Simulation summary

Q: What does PET-OMat-S (machine-learned potential) give for TaNbV (Imma)?
A: The formation energy from the elements is 0.03 eV atom⁻¹.

Q: What does LDA give for AuSn2 (Fm-3m)?
A: The frequency of the lowest Γ-point optical mode (negative values denote imaginary frequencies) is 108.4 cm⁻¹.

Task: estimate the PBEsol result for berlinite (AlPO4).
Answer: frequency of the lowest Γ-point optical mode (negative values denote imaginary frequencies) 43.70 cm⁻¹, mean electronic dielectric constant ε∞ 2.408, direction-averaged n(0) 1.552 and extraordinary minus ordinary refractive index 0.010
When AlPO4 (P3221) is measured, the electronic permittivity is 2.35 (along c, optical value quoted from Weber's handbook) and the refractive index is 1.529 (berlinite, hexagonal, at 589 nm).

Q: What does PBE give for cubic Ca6N2SbAs (Fm-3m) (-1.2% biaxial strain parallel to (110))?
A: The strain-induced change in total energy is 3.065 meV/atom and the mean biaxial stress (tension positive) is -1.776 GPa.

Q: What does r2SCAN0 give for trigonal Ga5InSb6 (P3m1)?
A: The calculated E_gap is 1.32 eV.

Q: What does PBEsol give for Ga2Al2PAs3 (P-4m2) (-1% biaxial strain in the (001) plane)?
A: The frequency of the lowest Γ-point optical mode (negative values denote imaginary frequencies) is 68.52 cm⁻¹.

Q: What does HSE06 give for H4FeO2Cl2 (C2/m) (+1.5% biaxial strain in the (010) plane, other dimensions held)?
A: The maximum atom-resolved spin moment is 3.420 μ_B.

Task: estimate the PET-OMat-S (machine-learned potential) result for trigonal TaSi5C5Sn (P3) (uniaxial [11-20] strain of +3%, laterally clamped).
Answer: strain-induced change in total energy 9.526 meV/atom and σ (uniaxial, tension positive) 8.053 GPa

Task: estimate the PBEsol result for HCoO2 (Pnnm).
Answer: calculated minimum direct band gap 0.822 eV

Task: estimate the PBEsol result for monoclinic PbCd3S2Se2 (Cm) (+1% biaxial strain parallel to (100)).
Answer: strain-induced change in total energy 0.477 meV/atom and mean biaxial stress (tension positive) 0.348 GPa

Q: What does PET-MAD-S 1.6+D3(BJ) (machine-learned potential) give for cubic Ba2BiTaO6 (Fm-3m) (-0.75% uniaxial strain along [001])?
A: The strain-induced change in total energy is 0.745 meV/atom and the σ (uniaxial, tension positive) is -2.032 GPa.

Task: estimate the MACE-MPA-0 (machine-learned potential) result for NbMoN2 (P-3m1).
Answer: arithmetic mean of the Voigt and Reuss shear moduli 176.3 GPa, modulus of elasticity (Hill average) 458.8 GPa, elastic tensor component C11 599.0 GPa, elastic tensor component C12 274.8 GPa, elastic tensor component C13 221.6 GPa and elastic tensor component C33 848.3 GPa

Q: What does MACE-MPA-0 (machine-learned potential) give for orthorhombic AuAgHg2 (Pmm2)?
A: The formation energy from the elements is 0.08 eV atom⁻¹.

Task: estimate the PBEsol result for orthorhombic RuPd2Co3Si3 (Amm2) (under +0.75% shear between [001] and [100]).
Answer: density of states N(E) averaged over approximately EF ± 0.2 eV 0.878 states/eV per atom, spin polarisation near the Fermi level -30.14 %, maximum atom-resolved spin moment 0.788 μ_B, strain-induced change in total energy 0.211 meV/atom and shearing stress 0.742 GPa

Task: estimate the LDA result for hexagonal Ni3AgCuIn (P-6m2) (at 5 GPa).
Answer: density of states N(E) averaged over approximately EF ± 0.2 eV 0.633 states/eV per atom

Task: estimate the PBEsol result for rhombohedral Pb7Si3 (R3m).
Answer: theoretical density 7.687 g/cc, nearest-neighbor distance averaged over all atoms 2.754 Å, lattice parameter along the a axis 4.243 Å, cell parameter along the c axis 63.78 Å and average distance from the Pb site to its 4 nearest neighbors 2.959 Å

Task: estimate the SevenNet-0 (machine-learned potential) result for a sheet of LuTaS2Se2 (+0.5% in-plane biaxial strain).
Answer: strain-induced change in total energy 0.378 meV/atom and mean normal membrane stress (tension positive) 0.289 N/m

Q: What does SCAN give for tetragonal SnPb3O4 (I4mm)?
A: The calculated minimum direct band gap is 2.076 eV.

Task: estimate the PET-MAD-S 1.6 (machine-learned potential) result for orthorhombic VW3 (Cmmm) (-0.5% biaxial strain parallel to (001)).
Answer: strain-induced change in total energy 1.005 meV/atom and mean biaxial stress (tension positive) -2.089 GPa

Q: What does PW91 give for rutile MnF2 (P42/mnm) (+3.6% biaxial strain in the (001) plane, other dimensions held) (remark: not the ground state)?
A: The frequency of the lowest Γ-point optical mode (negative values denote imaginary frequencies) is 49.09 cm⁻¹.

Task: estimate the PBE result for monoclinic Ta2SbAsS10 (Pm) (at 10 GPa) (remark: doubtful: the result may have an error that comes from the set-up or the analysis).
Answer: nearest-neighbor distance averaged over all atoms 2.347 Å and S-site bond distance averaged over the first neighbor shell 2.418 Å

Q: What does LDA give for orthorhombic SnO (Cmc2_1) (at 2 GPa)?
A: The harmonic average of the effective mass of holes over crystal directions is 0.917 m_0.

Task: estimate the HSE06@PBE result for Ba2ZnBi2 (Ibam) (+1.5% biaxial strain in the (010) plane).
Answer: calculated E_gap 0.46 eV

Q: What does LDA (VWN) give for trigonal Ge2SbGaTe5 (P3m1) (-1.5% biaxial strain parallel to (0001))?
A: The density of states N(E) averaged over approximately EF ± 0.2 eV is 0.338 states/eV per atom.

Task: estimate the SevenNet-0 (machine-learned potential) result for InGa3As2Sb2 (Cmm2) (remark: without LO-TO splitting).
Answer: highest optical phonon frequency at Γ 195 cm⁻¹

Task: estimate the PBE+D3(BJ) result for Re2Se3Te (P3m1) (on the lattice of W2Se3Te).
Answer: magnetic moment per atom 0.07 μB/atom

Task: estimate the LDA result for tetragonal TiInN2 (P4/mmm).
Answer: Debye temperature derived from elastic moduli 589.3 K

Task: estimate the PET-OMAD-S+D3(BJ) (machine-learned potential) result for GaAlP2 (Pmn21) (-1.5% biaxial strain in the (001) plane).
Answer: mean atomic volume 19.5 Å³/atom

Task: estimate the PBE result for rhombohedral ZrTi4V2N7 (R3m) (+1% biaxial strain parallel to (0001)) (remark: doubtful).
Answer: strain-induced change in total energy 3.187 meV/atom

Task: estimate the PBEsol result for orthorhombic TaSiC2 (Pmm2).
Answer: lattice parameter along the a axis 2.585 Å, lattice parameter b 2.873 Å, cell parameter along the c axis 6.164 Å, theoretical density 8.451 g/cc and nearest-neighbor distance averaged over all atoms 1.814 Å

Task: estimate the PBEsol result for monoclinic ordered In0.5Ga0.25Al0.25P (Cm).
Answer: mean atomic volume 22.7 Å³/atom

Q: What does PET-OMat-S (machine-learned potential) give for orthorhombic ordered Pb3SnSe1.5Te2.5 (Amm2) (-0.5% biaxial strain parallel to (001))?
A: The strain-induced change in total energy is 0.553 meV/atom and the mean biaxial stress (tension positive) is -0.543 GPa.